Task: estimate the r²SCAN result for CuCr2S4 in Fd-3m (remark: metallic, and in good metals electrons carry most of the heat).
Answer: B/G 2.31, speed of longitudinal sound waves 6.10 km s⁻¹, shear wave velocity 3.20 km s⁻¹, Debye-averaged speed of sound 3.58 km s⁻¹, θ_D 414 K and κ_min 1.1 W m⁻¹ K⁻¹

Q: What does r2SCAN+rVV10 give for Tl3Ce3PaS8 in R-3m, no. 166?
A: The DOS effective mass m_d* of the conduction band is 9.9 m0, the CB effective density of states at 300 K is 7.8e+20 cm^-3, the E(next same-spin CB) − E(lowest CB) is 0.01 eV, the hole DOS effective mass is 11 m0, the effective DOS N_v (T = 300 K) is 8.7e+20 cm^-3 and the VB1–VB2 splitting in the spin channel of the VBM is 0.22 eV.

Task: estimate the r²SCAN result for CaCu8Zn4 in I4/mmm, no. 139.
Answer: avg. Bader charge (Ca) 1.40 e, avg. Bader charge (Cu) -0.18 e and avg. Bader charge (Zn) 0.00 e

Q: What does r2SCAN+rVV10 give for Rb3SF in P4/mbm, no. 127?
A: The avg. Bader charge (Rb) is 0.81 e, the avg. Bader charge (S) is -1.55 e and the avg. Bader charge (F) is -0.88 e.

Task: estimate the r2SCAN+rVV10 result for cesium telluride (Cs2Te) in Pnma, no. 62.
Answer: Cs 5p electron count per atom (filled states) 6.0, normalized first moment of the occupied Cs 5p projected density of states about the VBM -8.80 eV, Te 5s electron count per atom (filled states) 1.8, normalized first moment of the occupied Te 5s projected density of states about the VBM -8.94 eV, Te 5p electron count per atom (filled states) 5.4 and normalized first moment of the occupied Te 5p projected density of states about the VBM -0.45 eV

Q: What does r2SCAN+U give for MnSO4 in P-1?
A: The average electron effective mass is 1.30 m0.

Q: What does r²SCAN give for Sr8In2P in C2/m?
A: The shear modulus of elasticity is 8.8 GPa, the Young's modulus E is 22.6 GPa, the negative ratio of transverse to axial strain is 0.28, the mass density is 3.24 g/cm3, the bulk modulus (K) is 16.6 GPa and the universal elastic anisotropy (A_U) is 1.7.

Q: What does r²SCAN give for GdY2Cu3In3 in Amm2, no. 38?
A: The density of states at the Fermi energy is 0.40 per eV per atom.

Task: estimate the HSE06 result for MgPd5Se in P4/mmm, no. 123.
Answer: computed VBM–CBM gap 0.00 eV

Q: What does r2SCAN+rVV10 give for FeNbTe5 in Cmcm, no. 63?
A: The minimum Fe–Te interatomic distance is 2.63 Å and the minimum Nb–Te interatomic distance is 2.82 Å.

Task: estimate the r²SCAN result for Sc4SnGe2 in I-42d.
Answer: volume-normalized absorption cross section of a small nanosphere in water (400–700 nm) 15 μm²/μm³ and volume-normalized absorption cross section of a small nanosphere in water (700–1350 nm) 4.8 μm²/μm³

Q: What does r²SCAN give for Sc8C3ON3 in R-3m, no. 166?
A: The unscreened Drude plasma energy is 2.65 eV, the minimum unscreened plasma energy over polarizations is 2.32 eV, the lowest plasmon excitation energy is 12.37 eV, the solar absorptance at zero transmittance is 62 %, the luminous transmittance of a 10 nm thick film is 46 % and the width of the hyperbolic region is 0.00 eV.

Q: What does r2SCAN+rVV10 give for SrLaAgS3 in C2/m, no. 12?
A: The V_zz(Ag) is -6.21 ×10²¹ V/m², the Ag quadrupolar asymmetry parameter η_Q is 0.06, the V_zz(Sr) is -3.03 ×10²¹ V/m², the Sr quadrupolar asymmetry parameter η_Q is 0.47, the absolute value of the nuclear quadrupole coupling constant of strontium is 22.4 MHz and the highest zero-field quadrupole resonance frequency of the Sr nuclei is 3.66 MHz.

Q: What does r2SCAN+rVV10 give for BaZnMnTe3 in Cmcm?
A: The largest magnetic moment from the spin density integrated over an atomic sphere is 4.52 μB, the avg. spin splitting (VBM − 1 eV to VBM) is 0.022 eV, the average spin splitting within 1 eV above the conduction band minimum is 0.024 eV and the ΔE (lowest non-altermagnetic order minus lowest altermagnetic order) is -0.3 meV per magnetic atom.

Q: What does r²SCAN give for Ba5Au3 in C2/m?
A: The E_f is -0.60 eV atom⁻¹.

Task: estimate the r2SCAN+rVV10 result for Ba6Pt2CuBr3 in C2/m, no. 12.
Answer: worst-axis ρ_0λ 99.3 ×10⁻¹⁶ Ω m²

Q: What does r2SCAN+rVV10 give for Sr2GeBr6 in P21/c, no. 14?
A: The hole mass 5° off [10−1] is 1.8 m0, the hole eff. mass (25° from bc-plane normal) is 4.2 m0 and the effective hole mass parallel to b is 5.0 m0.

Q: What does r²SCAN give for FePt3 in P63/mmc, no. 194?
A: The volume per atom is 14.7 Å³ per atom.
In experiments on FePt3 (Pm-3m), the volume is 14.42 Å³/atom (diffraction).

Q: What does r²SCAN give for Nb6PdPt in I4/mmm, no. 139?
A: The imaginary part of the interband dielectric function at 3 eV is 15 and the imaginary part of the interband dielectric function at 5 eV is 14.

Q: What does r2SCAN + SOC give for Rb2ZrSiO5 in Pnma, no. 62?
A: The r²SCAN bandgap including SOC is 4.24 eV.

Task: estimate the r²SCAN result for Ag5Au6Sn in Immm, no. 71.
Answer: computed VBM–CBM gap 0.00 eV

Q: What does r²SCAN give for Ba2Mg3Pd2 in C2/m?
A: The 450 nm reflectance is 49 %, the 550 nm reflectance is 54 %, the 633 nm reflectance is 62 % and the 650 nm reflectance is 63 %.

Task: estimate the r2SCAN+rVV10 result for Cd5TeS4 in P3m1.
Answer: energy separation between the two highest valence bands 0.00 eV

Q: What does r2SCAN+rVV10 give for Au2GeS3 in Cmc21, no. 36?
A: The avg. Bader charge (Au) is 0.17 e, the avg. Bader charge (Ge) is 1.40 e and the avg. Bader charge (S) is -0.58 e.